Computed values

crystal	space group	system	method	remark	result	experimental value
Ti2SnO6	C222	-	rigid-ion Morse (force field)	-	bulk elastic modulus 83 GPa	-
cubic CdF2	-	-1.5% strain applied along the [110] axis	DFT (PBEsol)	-	D_calc 6.378 g/cm^3; average distance from each atom to its closest neighbor 2.320 angstrom; shortest center-to-vertex distance in the F coordination polyhedron 2.320 angstrom; largest F–ligand distance in the first coordination shell 2.349 angstrom; mean ε_trans 0.602 %	unstrained CdF2 (Fm-3m): density 6.382 g/cm³ (293 K)
YScGaN3	Imm2	-	BLYP	-	mean atomic volume 12.7 Å^3/atom	-
Sn3TiO8	Immm	-3% strain applied along the [100] axis	rigid-ion Morse (force field)	-	E_strained − E_unstrained 12.46 meV/atom; applied uniaxial stress (σ > 0 for tension) -11.63 GPa	-
SiO2	P6_222	+0.75% isotropic strain within the (10-10) plane	SCAN	-	effective mass of electrons 0.52 m_0	SiO2 (amorphous): electron mass 0.5 m_e (film, tunnelling effective mass, thermally grown thin oxide, Fowler-Nordheim tunnelling)
Ni2YSi2	I4/mmm	in the unit cell of YPd2Si2	revPBE	-	DOS near EF (about ±0.2 eV) 0.684 states/eV per atom	-
GaCaGeH	P3m1	-1% isotropic strain within the (0001) plane	DFT-LDA	without LO-TO splitting	highest phonon wavenumber at q = 0 (without LO–TO splitting) 1240 cm⁻¹	-
CuTa	R-3m	-	EAM (force field)	-	single-crystal elastic constant C11 220.7 GPa; single-crystal elastic constant C12 108.3 GPa; single-crystal elastic constant C13 48.65 GPa; single-crystal elastic constant C33 220.2 GPa; single-crystal elastic constant C44 23.11 GPa	-
NbTa2CN2	Amm2	-	DFT (PBEsol)	-	calculated energy gap 0.00 eV	-
r-BN	R3m	-	r²SCAN+rVV10	-	G_Hill 101.9 GPa; E_VRH 248.1 GPa; single-crystal elastic constant C11 933.7 GPa; single-crystal elastic constant C12 203.2 GPa; single-crystal elastic constant C13 -0.77 GPa	BN (hexagonal, P63/mmc): Young's modulus 85.495 GPa (ceramic, 298 K, hot-pressed, parallel to pressing); BN (zincblende, F-43m): shear modulus 410 GPa (ceramic, resonance ultrasound spectroscopy with micromechanics correction)
ordered Hf0.25Zr0.75O2	Amm2	+2.25% strain applied along the [010] axis	HSE06@PBE	-	calculated energy gap 6.05 eV	-
ordered In0.5Ga0.5Se	R3m	+4.5% strain applied along the [1-100] axis	PBE0@PBE	doubtful: a single step from semilocal orbitals may not be sound here	calculated direct gap Eg,dir 1.010 eV	-